Calculations on Ba2In2O5 (barium indate) (Pmm2, orthorhombic) with LDA yield a calculated bandgap of 0.44 eV. When Ba2In2O5 (Ima2) is measured, the optical gap is 2.94 eV (at an unstated temperature, by diffuse reflectance spectroscopy, on a polycrystal).
Calculations on GeSi5 (I-4m2, tetragonal) (-1.5% biaxial strain in the (110) plane, other dimensions held) with GFN1-xTB (tight binding) yield a minimum optical phonon frequency ω_min at the Γ point (imaginary modes negative) of 90.50 1/cm.